According to vdW-DF-cx, rhombohedral tantalum(IV) sulfide (TaS$_2$) (R$\bar{3}$m) (pressure: 6 GPa) has a mean atomic volume of 17.5 Å^3/atom. Experimentally, TaS2 (Fmm2) at ambient pressure has a volume of 35.06 Å³/atom (diffraction).

According to PET-OMat-S (machine-learned potential), double perovskite strontium yttrium tantalate (pressure: 12 GPa) has a mean atomic volume of 13.4 Å^3/atom. In experiments on Sr2YTaO6 (P21/c) at ambient pressure, the volume is 14.04 Å³/atom (293 K, diffraction).